Calculated properties

crystal, space group, system, theory, remark, result, experiment
Ga2B4As3Sb3, P3m1, -, DFT (PBEsol), -, formation energy 0.16 eV per atom, -
Ti8Mo2NiPt, #139, -1.5% (100) biaxial strain, PET-OMAD-S (machine-learned potential), -, volume 15.0 Å³ per atom, -
WPO4, Amm2, -, PET-OMAD-S (machine-learned potential), -, volume 15.6 Å³ per atom, -
InAl2, #139, -, optB86b-vdW, -, density of states within about 0.2 eV of the Fermi level 0.452 states/eV per atom, -
KNa2TlBrCl3, #6, -1.5% (001) biaxial strain, DFT (PBEsol), -, computed smallest direct gap 3.601 eV, -
Pb2ZnSeTe2, #119, -, DFT (PBEsol), -, computed smallest direct gap 0.777 eV, -
rock-salt TiN, #225, -1% (111) biaxial strain, DFT (LDA), -, volume 9.0 Å³ per atom, unstrained TiN (Fm-3m): volume 9.49 Å³/atom (diffraction)
Ga2BP3, #156, -1.5% (0001) biaxial strain, DFT (PBEsol), without LO-TO splitting, highest zone-center phonon frequency 719 cm⁻¹, -
Zn2GeSiN4, I-4, -, r2SCAN+D3(BJ)-ATM, -, lowest optical phonon at the zone centre (negative if imaginary) 178.7 cm⁻¹; mean electronic relative permittivity 5.153; long-wavelength refractive index (mean over directions) 2.270; birefringence (extraordinary less ordinary index) -0.009, -
TiPtGe, #187, -, DFT (r2SCAN), -, resistivity at 300 K 37.6 μΩ cm, "TiPtGe (Pnma): resistivity 1085 μΩ cm (polycrystal, 300 K, four-probe)"
MgHgSn2As4, #82, -, PET-OMat-S (machine-learned potential), -, volume 29.2 Å³ per atom, -
Na5H3F2, #12, -, rev-vdW-DF2, -, computed smallest direct gap 4.625 eV, -
MnGa2Sn6, #189, -, LAK, not the ground state; doubtful: it includes the strain energy of another functional's geometry, formation energy 0.32 eV per atom, -
ilmenite NiTiO3, #148, -1% [0001] uniaxial strain, rVV10+U+SOC, not the ground state, computed band gap 3.00 eV, -
MoAs2, P63/mmc, -, HSE12s, -, volume 18.5 Å³ per atom, MoAs2 (C2): volume 16.77 Å³/atom (diffraction)
TaNbRu, #107, -, hybrid DFT (HSE06), -, computed band gap 0.00 eV, -
La2AlGaO6, #148, -, hybrid DFT (HSE06), -, density 6.925 g/cm³; mean distance to the nearest neighbour 2.018 Å; lattice constant a 5.442 Å; lattice constant c 13.20 Å; mean distance from Al to its 6 nearest neighbours 1.904 Å; mean distance from Ga to its 6 nearest neighbours 1.972 Å, -
La4Zn4AsP3, Imm2, -, PET-OMat-S (machine-learned potential), -, bulk modulus 75 GPa, -
In2Al2PAs3, #160, +2.25% [1-100]/[11-20] shear strain, DFT (PBEsol), without LO-TO splitting, highest zone-center phonon frequency 365 cm⁻¹, -
InAlBP3, #8, -, DFT (PBEsol), -, longitudinal speed of sound in a polycrystal 6.710 km/s; transverse speed of sound in a polycrystal 3.820 km/s; elastic Debye temperature 478.9 K, -
SrMgTi2N4, #99, -, DFT (PBEsol), -, formation energy -1.31 eV per atom, -
AgSc3As2Se2, P-4m2, on the lattice of AgAl3As2Se2, DFT (PBEsol), -, lowest optical phonon at the zone centre (negative if imaginary) -61.19 cm⁻¹, -
Ga3AlAsSb3, #25, -, DFT (LDA), without LO-TO splitting, highest zone-center phonon frequency 337 cm⁻¹, -
Li2SnO3, Cmmm, -1.2% uniaxial strain along [100], hybrid DFT (HSE06), -, lowest optical phonon at the zone centre (negative if imaginary) 229.1 cm⁻¹, -